Calculated properties

Mn5RhIr4Pd (space group I4mm), (001) surface, slab: large
functional: r²SCAN
adsorption energy of N by r2SCAN: -0.86 eV
adsorption energy of O by r2SCAN: 0.23 eV
adsorption energy of N less that of O by r2SCAN: -1.09 eV

BeMgP4Sn2(110) (space group I-4, no. 82)
functional: r²SCAN
surface energy: 0.86 J/m²

Ag15GaMg8Se32Si8 (space group P-4, no. 81)
functional: HSEsol
formation energy: -0.60 eV per atom

LiMo3S8Ta (space group P6_3/mmc, no. 194)
functional: r²SCAN
net magnetic moment: 0.00 μB per atom

As2Ca2TeZn2 (space group R-3m, no. 166)
functional: HSE06+D3
net magnetic moment: 0.00 μB per atom

BrF2Gd2O3Y (space group P-3m1, no. 164)
functional: r2SCAN+rVV10
density: 6.49 g/cm³
energy above competing phases: 56 meV/atom
cohesive energy: 6.57 eV/atom

AlCu (space group Pm-3m, no. 221)
functional: r²SCAN
volume: 12.9 Å³ per atom
experiment: AlCu (C2/m): volume = 14.03 Å³/atom (diffraction)

IrSn2Ge (space group P21/c)
functional: r²SCAN
bulk modulus: 85 GPa

Ca8Ge15HgO40 (space group Pm, no. 6)
functional: r2SCANh
calculated band gap with spin-orbit coupling: 2.43 eV
density: 5.34 g/cm³
energy above competing phases: 28 meV/atom

Ag7Ga7RhS12Te4Zn (space group P1, no. 1)
functional: r²SCAN
remark: the magnetic order is undecided
net magnetic moment: 0.00 μB per atom

Al13Zn7Zr6 (space group Cmmm, no. 65)
functional: r²SCAN
density: 5.19 g/cm³
energy above competing phases: 33 meV/atom
cohesive energy: 3.95 eV/atom
states at Fermi level: 0.28 per eV per atom

AcSi2 (space group I4_1/amd, no. 141)
functional: r2SCAN+rVV10
volume: 23.7 Å³ per atom

Ir2ZnZr(210) (space group Fm-3m, no. 225)
functional: r²SCAN
surface energy: 2.35 J/m²

K2W2O7 (space group P21/c)
functional: r²SCAN
volume: 14.6 Å³ per atom
experiment: volume = 14.36 Å³/atom (diffraction)

V2WCo3GaGe2 (space group Imm2)
functional: r²SCAN
density: 8.94 g/cm³
energy above competing phases: 61 meV/atom
cohesive energy: 4.91 eV/atom

CuScNb7TcO21 (space group P1)
functional: r²SCAN
bulk modulus: 204 GPa

Al6O13Sr4 (space group I-43m, no. 217)
functional: r2SCAN+U, at the ground state's structure
estimated depth of Ce³⁺'s 5d level below the conduction band: -0.23 eV

TiTaSi2 (space group P21/m)
functional: GGA-PBEsol
shear modulus: 105 GPa
Young's modulus: 265 GPa

ordered Sn0.25Ge0.5Si0.25 (space group R3, no. 146)
functional: HSE
volume: 24.0 Å³ per atom

ClCu5O4(101) (space group P2_1/m, no. 11)
functional: r2SCAN+U+rVV10
work function: 6.24 eV

Rb8Hg4InVSi2Te16 (space group P-42m)
functional: r2SCAN+rVV10
density: 5.59 g/cm³
energy above competing phases: 40 meV/atom
cohesive energy: 2.77 eV/atom

D022 tantalum trialuminide
functional: r²SCAN
formation energy: -0.37 eV per atom
experiment: formation enthalpy = -26.1 kcal/mol (298 K)

ordered Hg0.5Zn0.5Te (space group P-4m2, no. 115)
functional: r2SCAN+rVV10
shear modulus: 18 GPa
Young's modulus: 48 GPa

Cu11Hg6ZnSn5BTe24 (space group P1)
functional: r²SCAN
shear modulus: 21 GPa
Young's modulus: 55 GPa